{"compound": "Al₇P₂Bi₃Sb₂", "space_group": "R3m", "method": "AM05", "remark": "doubtful: it includes the strain energy of another functional's geometry", "heat of formation [eV atom⁻¹]": -0.03}
{"compound": "LaInO₃", "space_group": "P6₃/mmc", "system": "at 4 GPa", "method": "r2SCAN", "lattice parameter a [Å]": 3.804, "cell length c [Å]": 12.21, "mass density [g/cm^3]": 6.550, "mean nearest-neighbour (NN) spacing [Å]": 2.158, "shortest In–neighbor distance in the first coordination shell [Å]": 2.061, "longest In bond length in the first coordination shell [Å]": 2.196}
{"compound": "O", "space_group": "Cmcm", "method": "LDA", "calculated smallest valence-to-conduction band gap at the same k-point [eV]": 1.072}
{"compound": "ordered Sn₀.₁₂₅Si₀.₈₇₅", "space_group": "P4̄m2", "system": "+0.5% biaxial strain in the (001) plane", "method": "r2SCAN", "cell volume per atom [A^3/atom]": 21.8}
{"compound": "TaNi₅Al₄", "space_group": "P4/mmm", "method": "PBEsol", "DOS near EF (about ±0.2 eV) [states/eV per atom]": 0.549, "GH [GPa]": 65.33, "polycrystalline Young's modulus (Hill) [GPa]": 175.3, "C11 [GPa]": 214.2, "C12 [GPa]": 178.3, "C13 [GPa]": 159.6}
{"compound": "BaZnCd", "space_group": "C2/m", "method": "PBEsol", "remark": "doubtful", "mean nearest-neighbour (NN) spacing [Å]": 2.942}
{"compound": "ordered Ta₀.₅Nb₀.₅Co₃", "space_group": "Fm3̄m", "system": "+3% biaxial strain in the (110) plane", "method": "PET-OMat-S (machine-learned potential)", "cell volume per atom [A^3/atom]": 12.6}
{"compound": "LiBiS₂", "space_group": "R3̄m", "system": "+0.75% biaxial strain in the (0001) plane", "method": "evGW@r2SCAN", "calculated smallest valence-to-conduction band gap at the same k-point [eV]": 2.193}
{"compound": "Ba₂SeH₂", "space_group": "Fmmm", "method": "PBEsol", "one-third of the trace of the high-frequency dielectric tensor": 5.447, "zero-frequency electronic refractive index (directional average)": 2.334}
{"compound": "Hf3ZrH8", "space_group": "I4/mmm", "method": "PET-OMAD-S (machine-learned potential)", "GH [GPa]": 28.36, "polycrystalline Young's modulus (Hill) [GPa]": 80.14, "C11 [GPa]": 186.0, "C12 [GPa]": 149.4, "C13 [GPa]": 137.4, "C33 [GPa]": 168.5}
{"compound": "LaAuZnAs₂", "space_group": "P3m1", "method": "AM05", "DOS near EF (about ±0.2 eV) [states/eV per atom]": 0.034}
{"compound": "Ag₂ScSn", "space_group": "P4/mmm", "method": "PBEsol", "DOS near EF (about ±0.2 eV) [states/eV per atom]": 0.592, "⟨vF⟩ [10⁵ m/s]": 5.176, "GH [GPa]": 35.94, "polycrystalline Young's modulus (Hill) [GPa]": 95.58, "C11 [GPa]": 130.0, "C12 [GPa]": 83.79}
{"compound": "CaCd₂Zn₂Te₅", "space_group": "R3m", "system": "+0.75% uniaxial strain along [0001]", "method": "PBEsol", "calculated energy band gap [eV]": 0.66}
{"compound": "orthorhombic PtGe", "system": "+1.5% biaxial strain in the (001) plane", "method": "PBEsol", "lowest optical-branch frequency at the BZ center (negative for an imaginary mode) [cm-1]": 38.43}
{"compound": "Nb₂O₂I₃Br", "space_group": "P1", "method": "r2SCAN+D3(BJ)", "ω_max(Γ) of the simulation cell [cm-1]": 480.6, "mixing energy relative to NbOBr₂ and NbOI₂ in the C2 structure [meV atom⁻¹]": -0.930}
{"compound": "Ga₄AlAs₃N₂", "space_group": "C2", "system": "at 12 GPa", "method": "HSE06", "cell volume per atom [A^3/atom]": 15.7}
{"compound": "RhNi₂Zn₃", "space_group": "P4/mmm", "method": "TM", "DOS near EF (about ±0.2 eV) [states/eV per atom]": 0.348}
{"compound": "CsMgBeBr5", "space_group": "P1", "method": "r2SCAN", "remark": "doubtful", "hole effective mass (harmonic mean over directions) [m_e]": 3.553}
{"compound": "ZrGe", "space_group": "Fm-3m", "method": "MS2", "DOS near EF (about ±0.2 eV) [states/eV per atom]": 0.240, "⟨vF⟩ [10⁵ m/s]": 4.720}
{"compound": "BaCu₂O₂", "space_group": "I4₁/amd", "method": "HSE06", "remark": "without LO-TO splitting", "highest optical phonon frequency at Γ [cm-1]": 608}
{"compound": "NiPtF6", "space_group": "R-3", "method": "LAK", "highest spin moment of any atom [Bohr magnetons]": 1.755}
{"compound": "SrCd₂AgZn", "space_group": "Fmm2", "method": "PBEsol", "DOS near EF (about ±0.4 eV) [states/eV per atom]": 0.515, "ω_max(Γ) of the simulation cell [cm-1]": 189.6}
{"compound": "AgGaS₂", "space_group": "Cc", "method": "PET-OMAD-S (machine-learned potential)", "cell volume per atom [A^3/atom]": 21.0, "expt.": "AgGaS2 (I-42d): volume 21.30 Å³/atom (diffraction)"}
{"compound": "RbAuC₂", "space_group": "P4/mmm", "system": "-1.5% uniaxial strain along [001]", "method": "r2SCAN", "cell volume per atom [A^3/atom]": 25.8}